{"compound": "trititanium pentoxide", "space_group": "No. 12", "method": "r²SCAN+rVV10", "formation energy [eV per atom]": -3.2, "lab value": "Ti3O5 (monoclinic, C2/m): formation enthalpy = -2461 kJ/mol, or -3.188 eV/atom (298 K)"}
{"compound": "SnIn", "space_group": "No. 166", "method": "r2SCAN", "formation energy [eV per atom]": 0.1}
{"compound": "NiTh2N3", "space_group": "Immm", "method": "r2SCAN", "formation energy [eV per atom]": -1.4}
{"compound": "SrSb2SeF", "space_group": "C2/m", "method": "r²SCAN+rVV10", "formation energy [eV per atom]": -1.8}
{"compound": "AlNaTe2", "space_group": "No. 140", "method": "PBE", "formation energy [eV per atom]": -0.7}
{"compound": "Sr6Si2NH", "space_group": "No. 87", "method": "r2SCAN", "formation energy [eV per atom]": -0.6}
{"compound": "NbTaS2Cl2", "space_group": "No. 6", "method": "vdW-DF-cx", "formation energy [eV per atom]": -1.3}
{"compound": "LiIrAs2", "space_group": "Pnnm", "method": "r2SCAN", "formation energy [eV per atom]": -0.5}
{"compound": "CaAcBC2", "space_group": "P21/m", "method": "r2SCAN", "formation energy [eV per atom]": -0.3}
{"compound": "antiperovskite manganese copper nitride", "space_group": "No. 221", "method": "r2SCAN", "formation energy [eV per atom]": -0.3}
{"compound": "Pb7Ca2F18", "space_group": "No. 136", "method": "PBEsol", "formation energy [eV per atom]": -2.7}
{"compound": "ThRhBi", "space_group": "F-43m", "method": "r²SCAN+rVV10", "formation energy [eV per atom]": -1.0}
{"compound": "In2Mg", "space_group": "No. 164", "method": "r2SCAN", "formation energy [eV per atom]": -0.1}
{"compound": "YIr", "space_group": "Pm-3m", "method": "LDA", "formation energy [eV per atom]": -0.8, "lab value": "formation enthalpy = -132 kJ/mol (powder, direct synthesis calorimetry at 1473 K)"}
{"compound": "PbFCl-type yttrium fluorosulfide", "method": "r²SCAN+rVV10", "formation energy [eV per atom]": -3.4}
{"compound": "Re4RuAl2", "space_group": "I4/mmm", "method": "r2SCAN", "formation energy [eV per atom]": -0.3}
{"compound": "VCoO4", "space_group": "No. 65", "method": "r2SCAN", "formation energy [eV per atom]": -1.9}
{"compound": "Cd3Po2S", "space_group": "No. 44", "method": "r2SCAN", "formation energy [eV per atom]": -0.5}
{"compound": "CsCl-type rubidium hydride", "method": "HSE06", "formation energy [eV per atom]": -0.1, "lab value": "RbH (rock-salt, Fm-3m): formation enthalpy = -12 kcal/mol (298 K)"}
{"compound": "Ga2MgGe2O8", "space_group": "No. 64", "method": "HSE06", "formation energy [eV per atom]": -2.0}
{"compound": "SnAsTe", "space_group": "No. 164", "method": "vdW-DF3-opt2", "formation energy [eV per atom]": -0.1}
{"compound": "TaSeS", "space_group": "P-3m1", "method": "r²SCAN+rVV10", "formation energy [eV per atom]": -1.1}
{"compound": "PSCl", "space_group": "No. 8", "method": "r²SCAN+D4", "formation energy [eV per atom]": -0.4}
{"compound": "SnRe3As6", "space_group": "No. 139", "method": "r²SCAN+rVV10", "formation energy [eV per atom]": -0.1}
{"compound": "calcium uranate", "space_group": "No. 166", "method": "r2SCAN", "formation energy [eV per atom]": -3.5, "lab value": "formation enthalpy = -2002.3 kJ/mol (298.15 K, solution calorimetry)"}
{"compound": "NaLiS", "space_group": "P4/nmm", "method": "HSE06", "formation energy [eV per atom]": -1.3}
{"compound": "Pt2ZrSe6", "space_group": "P-31m", "method": "r²SCAN+rVV10", "formation energy [eV per atom]": -0.7}
{"compound": "Bi2Au3Li2Rb", "space_group": "No. 166", "method": "r2SCAN", "formation energy [eV per atom]": -0.3}
{"compound": "Pd2Ta", "space_group": "No. 71", "method": "PBEsol", "formation energy [eV per atom]": -0.5}
{"compound": "PbMgSi2Se6", "space_group": "Fdd2", "method": "r²SCAN+rVV10", "formation energy [eV per atom]": -0.7}
{"compound": "thallium magnesium fluoride", "space_group": "No. 221", "method": "r²SCAN+rVV10", "formation energy [eV per atom]": -3.1}
{"compound": "CuThAsO", "space_group": "No. 129", "method": "r2SCAN", "formation energy [eV per atom]": -2.1}